Computed values

[rMS-RPBEl] ordered LiMg0.5Zn0.5N [R3m, #160]: formation energy = -0.34 eV per atom
[GGA-PBEsol] CaAl2C2 [P-3m1, #164]: hole eff. mass (directional harmonic avg.) = 0.469 mₑ, Hill shear modulus = 112.5 GPa, Hill Young's modulus E_H = 262.0 GPa, single-crystal elastic constant C11 = 305.6 GPa, single-crystal elastic constant C12 = 63.91 GPa
[BEEF-vdW] TiSnTaS6 [P3m1, #156] (remark: doubtful: it relaxed to a cell whose proportions differ from the given one's by over 8%): formation energy = -0.92 eV per atom
[GGA-PBEsol] Zr4SbC2As [P-6m2, #187]: resistivity ρ at 300 K = 45.4 uOhm cm
[r2SCAN+rVV10] Mg3IrNi2In3 [P-62m, #189]: cell volume per atom = 16.8 Å3/atom
[PET-OMat-S (machine-learned potential)] BaNiO2 [Cmcm, #63], +2.4% shear strain between [001] and [010] (remark: without LO-TO splitting): highest phonon wavenumber at q = 0 (without LO–TO splitting) = 540 cm-1
[GGA-PBEsol] YGa [Cmcm, #63]: lattice constant a = 4.279 Å, lattice constant b = 10.79 Å, unit-cell parameter c = 4.013 Å, crystallographic density D_x = 5.689 g cm⁻³, average nearest-neighbor distance ⟨d_NN⟩ = 2.800 Å; vs measured: a = 4.302, b = 10.86, c = 4.073 Å (diffraction, on the paper's own axes)
[r²SCAN] V2Al [Cmcm, #63]: DOS within ~0.2 eV of E_F = 0.812 states/eV per atom
[rVV10] Sc2SiGeSe6 [R3], -3% biaxial strain in the (0001) plane: elastic strain energy = 16.46 meV/atom, average of the two in-plane principal stresses (tension taken as positive) = -3.629 GPa
[HSE] Mg2IrCu3 [R-3m, #166] (remark: without LO-TO splitting): highest phonon wavenumber at q = 0 (without LO–TO splitting) = 319 cm-1
[r²SCAN] zinc-blende AlP [F-43m, #216], +3.6% uniaxial strain along [111]: static ε_r = 9.7; vs measured: unstrained AlP (F-43m): static permittivity 9.8 (compilation)
[SevenNet-0+D3(BJ) (machine-learned potential)] Mg2Si [Fm-3m, #225], +1% biaxial strain in the (110) plane: cell volume per atom = 20.8 Å3/atom; vs measured: unstrained Mg2Si (Fm-3m): volume 21.22 Å³/atom (diffraction)
[GGA-PBEsol] ordered Mg1.5Cd1.5Pt2Au [I4/mmm, #139]: cell volume per atom = 16.6 Å3/atom
[LDA+U] BaNiZnF6 [P312, #149]: largest atomic spin magnetic moment = 1.815 Bohr magnetons
[TPSS] ScNi2In [Fm-3m]: cell volume per atom = 15.0 Å3/atom
[LAK] CuRh2Zn [I-4m2]: total magnetic moment per atom = 0.31 μ_B/atom
[GGA-PBEsol] MgZrF6 [C2/m, #12] (remark: without LO-TO splitting): highest phonon wavenumber at q = 0 (without LO–TO splitting) = 646 cm-1
[PBEsol+D3(BJ)] MgCdHg2Te4 [Pm]: hole eff. mass (directional harmonic avg.) = 0.170 mₑ
[HSE] Ti2HfNi [P4/mmm, #123] (remark: without LO-TO splitting): highest phonon wavenumber at q = 0 (without LO–TO splitting) = 261 cm-1
[GGA-PBEsol] Ti2NSb [R3m]: product of resistivity and electron mean free path, averaged over directions = 10.74 10⁻¹⁶ Ω m², (ρλ)_ab = 9.506 10⁻¹⁶ Ω m², ρλ along the c-axis = 14.50 10⁻¹⁶ Ω m², Poisson's ratio (Hill) = 0.303, polycrystalline longitudinal sound velocity = 6.110 km/s, transverse sound velocity v_t of the polycrystalline aggregate = 3.248 km/s
[GGA-PBEsol] ordered GeS0.5Te0.5 [Cm, #8], -0.5% biaxial strain in the (001) plane: lowest zone-centre optic mode frequency (negative when imaginary) = 62.02 cm-1, directionally averaged lattice thermal conductivity κ_L at 300 K = 1.595 W m⁻¹ K⁻¹, mean phonon thermal conductivity κ_ph at 300 K, excluding phonon-isotope scattering = 1.607 W m⁻¹ K⁻¹
[GGA-PBEsol] Sc2Co3Ga [R-3m, #166]: DOS within ~0.2 eV of E_F = 1.220 states/eV per atom
[r²SCAN] Mg2SeS3 [Pm]: CBM effective mass = 0.30 mₑ
[r²SCAN] BeTe [P42/mnm, #136], -1% uniaxial strain along [110]: lattice constant a = 6.863 Å, unit-cell parameter c = 4.020 Å, crystallographic density D_x = 4.793 g cm⁻³, average nearest-neighbor distance ⟨d_NN⟩ = 2.427 Å, shortest Be nearest-neighbour distance = 2.425 Å, d_max from Be to its first coordination shell = 2.475 Å; vs measured: unstrained BeTe (zincblende, F-43m): density 5.09 g/cm³ (calculated (X-ray) density)